First-principles data

Task: estimate the LDA result for a neutral Na-on-Hg antisite defect (Na_Hg) in rhombohedral F3HgNa (R3c, rhombohedral) (40 atoms/cell).
Answer: calculated largest spacing between adjacent energy levels near the Fermi level 1.675 eV and calculated E_LUMO − E_HOMO 0.000 eV

Q: What does HSE06 give for a neutral Rb vacancy in RbTl3I4 (Cmmm) (32-atom cell)?
A: The calculated largest spacing between adjacent energy levels near the Fermi level is 3.051 eV and the calculated E_LUMO − E_HOMO is 0.000 eV.

Task: estimate the PBEsol result for a neutral Pb vacancy (next to 1 As and 5 I) in Pb4AsI5 (P-1) (30-atom cell).
Answer: calculated largest spacing between adjacent energy levels near the Fermi level 0.670 eV and calculated E_LUMO − E_HOMO 0.000 eV

Task: estimate the r²SCAN+rVV10 result for a substitutional Sb impurity at the Pb site (Sb_Pb) (site 2 of 3) in monoclinic ordered PbS0.75Te0.25 (Cm, monoclinic) (with 12.5% antimony).
Answer: calculated largest spacing between adjacent energy levels near the Fermi level 0.271 eV and calculated E_LUMO − E_HOMO 0.000 eV

Task: estimate the DD-RSH-CAM result for orthorhombic N2SiZn.
Answer: calculated largest spacing between adjacent energy levels near the Fermi level 5.662 eV and calculated E_LUMO − E_HOMO 5.662 eV

Q: What does PBEsol give for Au substituting for Te in beta-TeO3 (25% Au)?
A: The calculated largest spacing between adjacent energy levels near the Fermi level is 1.135 eV and the calculated E_LUMO − E_HOMO is 0.000 eV.
When undoped TeO3 (VF3-type rhombohedral (phase I, beta-TeO3), R-3c) is measured, the band gap is 3.25 eV (powder).

Q: What does AM05 give for monoclinic CdNaTe2Tl (C2/m, monoclinic)?
A: The calculated largest spacing between adjacent energy levels near the Fermi level is 0.996 eV and the calculated E_LUMO − E_HOMO is 0.996 eV.

Q: What does vdW-DF-cx give for Zn23CdS4Se20 (R3)?
A: The calculated largest spacing between adjacent energy levels near the Fermi level is 1.487 eV and the calculated E_LUMO − E_HOMO is 1.487 eV.

Task: estimate the HSE06 result for a substitutional B impurity at the Si site (B_Si) (site 4 of 6) in monoclinic Ge2Si3Sn2 (Cm, monoclinic) (1 of 18 replaced).
Answer: calculated largest spacing between adjacent energy levels near the Fermi level 0.356 eV and calculated E_LUMO − E_HOMO 0.000 eV

Q: What does DD-RSH-CAM give for triclinic ordered GaP0.5Sb0.5 (P1, triclinic)?
A: The calculated largest spacing between adjacent energy levels near the Fermi level is 0.741 eV and the calculated E_LUMO − E_HOMO is 0.741 eV.

Task: estimate the r2SCAN result for a neutral O interstitial in Cs2Ag2ZrS3Se (P1) (36-atom cell).
Answer: calculated largest spacing between adjacent energy levels near the Fermi level 2.471 eV and calculated E_LUMO − E_HOMO 2.471 eV

Task: estimate the LDA result for Hf substituting for Sc in Ra2ScSbO6 (Fm-3m) (1 in 4).
Answer: calculated largest spacing between adjacent energy levels near the Fermi level 2.948 eV and calculated E_LUMO − E_HOMO 0.000 eV

Task: estimate the HSE06 result for a neutral O vacancy (V_O) (4-fold site) in monoclinic Cs2O7U2 (C2/m, monoclinic) (33 atoms/cell) (remark: doubtful).
Answer: calculated largest spacing between adjacent energy levels near the Fermi level 2.161 eV

Q: What does HSE06 give for a substitutional Sn impurity at the Pb site (Sn_Pb) (6-fold site) in monoclinic PbS (P21/m, monoclinic) (1 of 16 replaced)?
A: The calculated largest spacing between adjacent energy levels near the Fermi level is 1.375 eV and the calculated E_LUMO − E_HOMO is 1.375 eV.
As measured, undoped PbS (galena, Fm-3m) has a band gap of 0.4 eV.

Task: estimate the DSH result for a neutral Ga-on-Al antisite defect (Ga_Al) (site 2 of 2) in tetragonal Al5Ga2InN8 (P-4m2, tetragonal) (32 atoms/cell).
Answer: calculated largest spacing between adjacent energy levels near the Fermi level 4.344 eV and calculated E_LUMO − E_HOMO 4.344 eV

Q: What does r²SCAN50 give for a neutral Ca vacancy (V_Ca) in cubic CaLa2O4 (Fd-3m, cubic) (28 atoms/cell) (remark: doubtful)?
A: The calculated largest spacing between adjacent energy levels near the Fermi level is 3.854 eV.

Q: What does HSE06 give for HoOH (F-43m)?
A: The calculated largest spacing between adjacent energy levels near the Fermi level is 4.886 eV, the calculated E_LUMO − E_HOMO is 4.886 eV and the largest single-site spin moment (m_max) is 3.954 μ_B.

Task: estimate the HSE06+D3(BJ) result for a neutral S vacancy (V_S) (next to 2 Hf and 1 Zr) in triclinic Hf2S10SnZr2 (P-1, triclinic) (30 atoms/cell).
Answer: calculated largest spacing between adjacent energy levels near the Fermi level 1.006 eV and calculated E_LUMO − E_HOMO 0.142 eV

Task: estimate the PBE0-1/3 result for high-pressure delta-O5V2.
Answer: calculated largest spacing between adjacent energy levels near the Fermi level 4.338 eV and calculated E_LUMO − E_HOMO 4.338 eV
In experiments on O5V2 (phase not stated), the optical gap is 2.2 eV (undoped).

Task: estimate the HSE06 result for a neutral S-on-Se antisite defect (S_Se) (site 1 of 2) in orthorhombic ordered CdS0.25Se0.75 (Amm2, orthorhombic) (32 atoms/cell).
Answer: calculated largest spacing between adjacent energy levels near the Fermi level 1.567 eV and calculated E_LUMO − E_HOMO 1.567 eV

Task: estimate the HISS result for tetragonal GeHfO4 (P-421m, tetragonal).
Answer: calculated largest spacing between adjacent energy levels near the Fermi level 5.624 eV and calculated E_LUMO − E_HOMO 5.624 eV

Q: What does HSE06 give for a neutral W vacancy (V_W) in rhombohedral CoMg2O6W (R3, rhombohedral) (40 atoms/cell)?
A: The calculated largest spacing between adjacent energy levels near the Fermi level is 1.793 eV, the calculated E_LUMO − E_HOMO is 1.793 eV, the total magnetization of the cell is 12 μ_B and the largest single-site spin moment (m_max) is 2.667 μ_B.

Task: estimate the HSE06@PBE result for MgZn2O3 (P-3m1).
Answer: calculated largest spacing between adjacent energy levels near the Fermi level 3.746 eV and calculated E_LUMO − E_HOMO 3.746 eV
Experiment gives MgZn2O3 (alloy, P63mc) a band gap of 3.99 eV (film, optical transmission).

Q: What does B1WC give for a neutral Ba vacancy (V_Ba) (3-fold site) in triclinic Ba2GaPSn (P-1, triclinic) (30 atoms/cell) (remark: doubtful: a hybrid seldom loses a moment, so this one has probably kept a false state from its start)?
A: The calculated largest spacing between adjacent energy levels near the Fermi level is 0.275 eV, the calculated E_LUMO − E_HOMO is 0.000 eV, the total magnetization of the cell is 0.009 μ_B and the largest single-site spin moment (m_max) is 0.009 μ_B.

Q: What does HSE03 give for a substitutional In impurity at the Ge site (In_Ge) in monoclinic GeH3K (P21/m, monoclinic) (1 of 6 replaced) (remark: doubtful)?
A: The calculated largest spacing between adjacent energy levels near the Fermi level is 1.179 eV.

Q: What does MS1 give for Hf substituting for Sc (site 2 of 3) in YSc5N6 (P4/mmm) (1 in 20)?
A: The calculated largest spacing between adjacent energy levels near the Fermi level is 0.244 eV and the calculated E_LUMO − E_HOMO is 0.000 eV.

Task: estimate the r²SCAN+D3(BJ) result for a substitutional Te impurity at the As site (Te_As) in monoclinic AsGa3P2 (C2/m, monoclinic) (1 of 6 replaced).
Answer: calculated largest spacing between adjacent energy levels near the Fermi level 0.639 eV and calculated E_LUMO − E_HOMO 0.000 eV

Q: What does LDA give for SnGeSi10 (Pmm2)?
A: The calculated largest spacing between adjacent energy levels near the Fermi level is 0.262 eV and the calculated E_LUMO − E_HOMO is 0.262 eV.

Q: What does HSE06 give for a neutral P vacancy in a sheet of ZnPS3 (30-atom cell)?
A: The calculated largest spacing between adjacent energy levels near the Fermi level is 1.307 eV, the calculated E_LUMO − E_HOMO is 1.221 eV, the total magnetization of the cell is 1 μ_B and the largest single-site spin moment (m_max) is 0.183 μ_B.

Q: What does WC give for trigonal BGa2P3 (P3m1, trigonal)?
A: The calculated largest spacing between adjacent energy levels near the Fermi level is 0.794 eV and the calculated E_LUMO − E_HOMO is 0.794 eV.

Task: estimate the B1WC result for neutral F in an interstitial position (F_i) in trigonal CsGeIO6 (P312, trigonal) (27 atoms/cell).
Answer: calculated largest spacing between adjacent energy levels near the Fermi level 3.144 eV, calculated E_LUMO − E_HOMO 0.771 eV, total magnetization of the cell 1 μ_B and largest single-site spin moment (m_max) 0.622 μ_B

Task: estimate the DD-r²SCANH result for Cd substituting for Ge in orthorhombic MgGeN2 (Pna21) (1 in 8).
Answer: calculated largest spacing between adjacent energy levels near the Fermi level 2.272 eV, calculated E_LUMO − E_HOMO 1.338 eV, total magnetization of the cell 2 μ_B and largest single-site spin moment (m_max) 0.458 μ_B
When MgGeN2 (Pna21) is measured, the band gap is 4.28 eV (film, optical transmittance).